{"compound": "rhombohedral Ru3NiSi8", "space_group": "R-3m", "method": "PET-OMat-S (machine-learned potential)", "elastic constant C44 [GPa]": 41.54, "Poisson's ratio (Hill average)": 0.414, "longitudinal speed of sound in a polycrystal [km/s]": 5.957, "transverse speed of sound in a polycrystal [km/s]": 2.276, "elastic Debye temperature [K]": 313.1}
{"compound": "monoclinic Ba4Cu2O3S3", "space_group": "Cm", "method": "DFT-PBE", "volume [Å³/atom]": 22.3}
{"compound": "tetragonal Co2PdPtCu4", "space_group": "P4mm", "method": "LAK", "net moment [μB/atom]": 0.54}
{"compound": "orthorhombic MnCoNi2", "space_group": "Pmmm", "method": "AM05", "net moment [μB/atom]": 0.00}
{"compound": "orthorhombic InGaPSb", "space_group": "Pmm2", "system": "-2.4% biaxial strain in the (001) plane, other dimensions held", "method": "DFT-PBE", "energy relative to the unstrained cell [meV/atom]": 12.80, "mean in-plane stress, positive in tension [GPa]": -3.104}
{"compound": "orthorhombic WTi2VO8", "space_group": "Cmm2", "method": "DFT-r2SCAN", "density of states within about 0.4 eV of the Fermi level [states/eV per atom]": 0.305, "spin polarisation near the Fermi level [%]": 73.74, "largest spin moment on one atom [μB]": 1.899}
{"compound": "tetragonal TaVS5", "space_group": "I4mm", "system": "at 1 GPa", "method": "DFT-PBE", "lattice constant a [Å]": 6.316, "lattice constant c [Å]": 11.02, "density [g/cm³]": 2.963, "mean distance to the nearest neighbour [Å]": 2.227, "shortest distance from V to its first shell of neighbours [Å]": 2.173, "longest distance from V to its first shell of neighbours [Å]": 2.247}
{"compound": "orthorhombic TiVCu2", "space_group": "Pmm2", "method": "DFT-PBE", "energy of formation [eV/atom]": 0.14}
{"compound": "WTe2", "system": "two-dimensional structure, +3% uniaxial strain in its plane, at right angles to a shortest lattice vector", "method": "DFT-PBEsol", "density of states within about 0.2 eV of the Fermi level [states/eV per atom]": 0.231, "energy relative to the unstrained cell [meV/atom]": 10.29, "uniaxial stress, positive in tension [N/m]": 2.840}
{"compound": "rhombohedral Hg2PF", "space_group": "R3m", "system": "at 1.5 GPa", "method": "MACE-MPA-0 (machine-learned potential)", "volume [Å³/atom]": 23.8}
{"compound": "Ti3Al3C5", "space_group": "P63/mmc", "method": "r2SCAN+SOC", "volume [Å³/atom]": 10.6}
{"compound": "epsilon-Ag2V4O11", "space_group": "C2/m", "method": "PBE+U", "volume [Å³/atom]": 12.6, "lab value": "volume 12.13 Å³/atom (diffraction)"}
{"compound": "AuO2", "space_group": "Fmmm", "system": "+3% biaxial strain in the (001) plane, other dimensions held", "method": "rev-vdW-DF2", "calculated band gap [eV]": 0.00}
{"compound": "rock-salt NbC", "space_group": "Fm-3m", "method": "DFT-PBEsol", "remark": "without LO-TO splitting", "top optical phonon [cm-1]": 543, "lab value": "zone-centre TO phonon 17 THz (zone-centre optical mode, TO and LO not distinguished)"}
{"compound": "rhombohedral BaCO3", "space_group": "R32", "method": "DFT-PBEsol", "volume [Å³/atom]": 16.9, "lab value": "BaCO3 (Pnma): volume 15.19 Å³/atom (diffraction)"}
{"compound": "4H-SiC", "method": "DFT-r2SCAN", "static permittivity": 10.0, "lab value": "static permittivity 9.7 (4H, 300 K)"}